Calculated properties

r2SCAN meta-GGA run on ZnPtO2 (P-6m2) finished: density = 10.75 g/cm³, energy above competing phases = 233 meV/atom, cohesive energy = 4.06 eV/atom, states at Fermi level = 0.56 per eV per atom
r2SCAN meta-GGA run on Sc3MoN5 (P-1) finished: calculated band gap = 0.96 eV
r2SCAN meta-GGA run on (001)-oriented Ni5CuSbSe2 surface (I-4m2), spin-restricted finished: surface energy = 0.21 J/m2
r2SCAN meta-GGA run on NiTh4N4 (P4/nmm) finished: bulk modulus = 171 GPa
r2SCAN meta-GGA run on Sr2TaP2 (C2/m) finished: volume = 27.6 Å³/atom
PBEsol+DMFT at 600 K run on MgFeSb4O12 (Cmmm), double counting: following, bands: pbesol, kelvin: 600 finished: magnetic ions' share of the states at the poorer edge of the gap by DMFT, taken as 0 if there is no gap or a wide band sets it = 4 %
r2SCAN meta-GGA run on (101)-oriented AgGaI4 surface (I-4) (remark: may be polar) finished: surface energy = 0.13 J/m2
r2SCAN+rVV10 run on zinc germanium diarsenide (ZnGeAs2) (F-43m) finished: volume = 22.5 Å³/atom; vs experiment: ZnGeAs2 (I-42d): volume 22.40 Å³/atom (diffraction)
r2SCAN meta-GGA run on ScPt2Sn (Fm-3m), (211) surface finished: surface energy = 1.13 J/m2
r2SCAN+rVV10 run on SrSn8 (P-3m1), spin-restricted finished: volume = 34.2 Å³/atom
r2SCAN+rVV10 run on Zr5GaBi2 (Pnma) finished: net moment = 0.00 μB/atom
r2SCAN+rVV10 run on La2Mo2Te5 (Pmma) finished: energy of formation = -1.06 eV/atom
HSE06+D3 run on CoCrF7 (C2/m) finished: energy of formation = -2.36 eV/atom
r2SCAN meta-GGA run on Au2IrO3 (Pm) finished: energy of formation = -0.44 eV/atom
r2SCAN meta-GGA run on Ti2NbAl2 (Imm2) (remark: the magnetic order is undecided) finished: largest atomic moment = 0.48 μB, magnetisation = 0.08 T, size of the spin polarisation at Fermi level = 16 %, lead of parallel spins over the best other order = 2 meV per magnetic atom
r2SCAN meta-GGA run on Mg3Mn2H16 (P-4) finished: volume = 7.3 Å³/atom
r2SCAN meta-GGA run on In2Ti4N5 (R-3m) finished: net moment = 0.00 μB/atom
r2SCAN meta-GGA run on SmCrCoSi2 (P4/nmm), (102) surface finished: surface energy = 1.78 J/m2
r2SCAN+rVV10 run on Zn2SbAs (P212121) finished: energy of formation = -0.10 eV/atom
r2SCAN meta-GGA run on CrFe4SiB2 (I4/mcm) finished: volume = 9.9 Å³/atom
r2SCAN meta-GGA run on Cs7(CN)Br6 (P1) finished: shear modulus = 7 GPa, Young's modulus = 18 GPa
r2SCAN meta-GGA run on Ba3MgMn6Cu2As6Te2 (Imm2) finished: energy of formation = -0.84 eV/atom
r2SCAN meta-GGA run on Ca3Ag4Si3 (Cmcm) finished: volume = 20.2 Å³/atom
r2SCAN+rVV10 run on Sr2SnWO6 (R-3) finished: density = 6.90 g/cm³, energy above competing phases = 45 meV/atom, cohesive energy = 5.97 eV/atom, states at Fermi level = 0.01 per eV per atom